We ran PET-OMat-S+D3(BJ) (machine-learned potential) on HfSn2S6 (C2/m) and found that its volume is 22.3 Å³ per atom. When ScNbO4 (Pc) is calculated with PBE, the volume is 11.4 Å³ per atom. We ran PBEsol+D3(BJ) on rock salt CaTe (Fm-3m) and found that its volume is 29.9 Å³ per atom. Experimentally, it has a volume of 31.93 Å³/atom (diffraction). When fluorite-type CoSi2 (Fm-3m) is calculated with LDA, the volume is 12.3 Å³ per atom. As measured, it has a volume of 12.87 Å³/atom (diffraction). We ran PBEsol on RhNiAl2 (P4/mmm) and found that its volume is 12.5 Å³ per atom. When Mg5Zn2Se7 (Immm) is calculated with LDA, the volume is 19.5 Å³ per atom. When SnGeSeTe (R3m) is calculated with PET-OMAD-S (machine-learned potential), the volume is 26.3 Å³ per atom. When rock salt CdO is calculated with PBEsol, the volume is 13.0 Å³ per atom. Experimentally, it has a volume of 12.94 Å³/atom (diffraction). When ordered CaMg0.5Cd0.5F4 (Pmm2) is calculated with PBE+D3(BJ), the volume is 12.7 Å³ per atom. We ran SevenNet-0 (machine-learned potential) on ordered In0.5Ga0.5AlO3 (R3) and found that its volume is 10.6 Å³ per atom. We ran LDA on WSTe (R3m) and found that its volume is 20.2 Å³ per atom. We ran SevenNet-l3i5 (machine-learned potential) on ordered PbS0.25Se0.25Te0.5 (Pmm2) and found that its volume is 31.9 Å³ per atom. We ran AM05 on ordered Zr0.5Ti0.5O2 (P2/c) and found that its volume is 12.8 Å³ per atom. We ran rev-vdW-DF2 on CrOCl (Pmmn) and found that its volume is 15.8 Å³ per atom. When ordered W0.5Mo0.5SeS (P3m1) is calculated with MACE-MPA-0+D3(BJ) (machine-learned potential), the volume is 19.1 Å³ per atom. We ran PBEsol on HfGe3O8 (P2/m) and found that its volume is 10.2 Å³ per atom. When ordered NaTa0.5Nb0.5O3 (R-3) is calculated with MACE-MPA-0 (machine-learned potential), the volume is 12.3 Å³ per atom. When LaNi4Pt (Cmmm) is calculated with PBE, the volume is 15.3 Å³ per atom. When TiNbAl6 (Cmmm) is calculated with LDA, the volume is 15.2 Å³ per atom. We ran EAM (force field) on alpha-Ti (P63/mmc) and found that its volume is 17.7 Å³ per atom. Experimentally, it has a volume of 17.64 Å³/atom (diffraction). We ran MACE-MPA-0 (machine-learned potential) on ScAuGe (P63mc) and found that its volume is 18.9 Å³ per atom. Experimentally, it has a volume of 18.34 Å³/atom (diffraction). When AlSb is calculated with PBE, the volume is 30.1 Å³ per atom. Experiment gives AlSb (F-43m) a volume of 28.86 Å³/atom (diffraction). We ran LDA on NiSe (P4/nmm) and found that its volume is 16.1 Å³ per atom. Measurements on NiSe (P63/mmc) find a volume of 15.55 Å³/atom (diffraction). When CoNi2Si6 (I4/mmm) is calculated with PBEsol, the volume is 12.7 Å³ per atom.